With r2SCAN+rVV10, we obtain for FeP3N6 (No. 137) a magnetic moment of 0.00 μB per atom.
Calculations on Zn3Be2O5 (No. 33) with r2SCAN+rVV10 yield a mean atomic volume of 9.4 Å^3/atom.
With r2SCAN+U, we obtain for GaAlZrO5 (P21/c) (no spin) a mean atomic volume of 10.1 Å^3/atom.
Calculations on rubidium ruthenate (No. 62) with r2SCAN meta-GGA yield a maximum atomic magnetic moment μ_max of 0.79 Bohr magnetons, a saturation magnetisation μ_0M_s of 0.00 T and an E(lowest non-FM order) − E(FM) of -4 meV per magnetic atom.
Calculations on In2Al (No. 2) with r2SCAN meta-GGA yield a mean atomic volume of 23.2 Å^3/atom.
Calculations on TiC6 (R-3m) (double counting: fixed, bands: pbesol, kelvin: 600) with PBEsol+DMFT at 600 K with a fixed double counting, paramagnetic yield a calculated paramagnetic-phase band gap from dynamical mean-field theory of 0.0 eV, an effective mass enhancement from dynamical mean-field theory of 3.41, a Sommerfeld coefficient γ per formula unit from DMFT of 34.1 mJ/(mol K²), a largest long-lived local moment along one axis in paramagnetic DMFT of 1.06 Bohr magnetons and a largest DMFT instantaneous local moment m_inst along the spin quantisation axis of 1.76 Bohr magnetons.
Calculations on BaSrCa2Si2 (No. 31) with SCAN yield a mean atomic volume of 31.3 Å^3/atom.
Calculations on Pa2CoC2 (No. 139) with r2SCAN meta-GGA yield a mass density of 11.73 g/cm^3, an energy relative to competing phases of -19 meV per atom, an atomization energy per atom of 7.02 eV/atom and a density of states at the Fermi energy of 0.51 per eV per atom.
Calculations on aluminum tantalate (No. 88) with DFT (PBEsol) yield a mean atomic volume of 9.6 Å^3/atom. Experimentally, AlTaO4 (C2/m) has a volume of 11.73 Å³/atom (diffraction).
With r2SCAN+rVV10, we obtain for CuAsF5 (Cc) a mass density of 4.21 g/cm^3, an energy relative to competing phases of 74 meV per atom and an atomization energy per atom of 3.69 eV/atom.
Calculations on ZrTiVO6 (Pca21) with r2SCAN+U yield a mean atomic volume of 10.5 Å^3/atom.
With r2SCAN+rVV10, we obtain for Pt2TeSe4 (No. 2) a calculated lowest direct bandgap of 0.29 eV.
With r2SCAN meta-GGA, we obtain for Ti2GeSi3 (C2221) an E_f of -0.47 eV/atom.
Calculations on CuGa2RhS5 (Cmc21) with r2SCAN+rVV10 yield an E_f of -0.71 eV/atom.
Calculations on CuPtSe2 (No. 11) with r2SCAN+rVV10 yield a mean atomic volume of 18.8 Å^3/atom.
With HSE06+D3, we obtain for Tl6Se2S (No. 148) a mass density of 8.75 g/cm^3 and an energy relative to competing phases of 20 meV per atom.
With r2SCAN meta-GGA, we obtain for Sr2Sn2Te (R-3m) a shear modulus G of 23 GPa and a Young's modulus of 57 GPa.
With r2SCAN meta-GGA, we obtain for LiAl2O3F (No. 166) a shear modulus G of 87.9 GPa and a Young's modulus of 219 GPa.
Calculations on MgThN2 (R-3m) with r2SCAN meta-GGA yield a shear modulus G of 45 GPa and a Young's modulus of 120 GPa.
Calculations on CsRbTl2Fe2Cr2V2O10(PO4)2 (No. 11) with r2SCAN+U yield a mass density of 4.77 g/cm^3 and an energy relative to competing phases of 26 meV per atom.
Calculations on Ni2CuC2 (No. 164) with r2SCAN meta-GGA (remark: the magnetic order is undecided) yield a maximum atomic magnetic moment μ_max of 0.59 Bohr magnetons, a saturation magnetisation μ_0M_s of 0.27 T, an unsigned degree of spin polarisation at EF of 46 % and an E(lowest non-FM order) − E(FM) of 1 meV per magnetic atom.
With r2SCAN meta-GGA, we obtain for LiTcN2 (R3m) an E_f of -0.59 eV/atom.
Calculations on Au2TiSi (No. 63) with r2SCAN meta-GGA yield an E_f of -0.37 eV/atom.
Calculations on Sc2SbS5 (No. 12) with r2SCAN+rVV10 yield a mass density of 3.34 g/cm^3, an energy relative to competing phases of 84 meV per atom and an atomization energy per atom of 4.73 eV/atom.
With r2SCAN meta-GGA, we obtain for CrCoGa (No. 164) a calculated energy band gap of 0.00 eV.
Calculations on MnGeTeO6 (No. 102) with r2SCAN+U+rVV10 yield a maximum atomic magnetic moment μ_max of 4.09 Bohr magnetons, a saturation magnetisation μ_0M_s of 0.00 T, an unsigned degree of spin polarisation at EF of 0.00 % and an E(lowest non-FM order) − E(FM) of -6 meV per magnetic atom.
Calculations on Sr2NiN2 (I4/mmm) with r2SCAN+rVV10 yield a mean atomic volume of 17.9 Å^3/atom.
With r2SCAN meta-GGA, we obtain for CrNiC (Pmn21) a mass density of 6.65 g/cm^3, an energy relative to competing phases of 151 meV per atom, an atomization energy per atom of 5.10 eV/atom and a density of states at the Fermi energy of 0.40 per eV per atom.
Calculations on Re3IrN (No. 187) with r2SCAN meta-GGA yield a mean atomic volume of 12.6 Å^3/atom.
With r2SCAN meta-GGA, we obtain for Mn3BSb (No. 221) a bulk modulus K of 105 GPa.
Calculations on Mn9Te2Cl16 (Pnnm) with HSE06 hybrid DFT yield a calculated lowest direct bandgap of 1.81 eV.
With DFT (PBEsol), we obtain for Be2As2O7 (No. 2) an E_f of -1.74 eV/atom.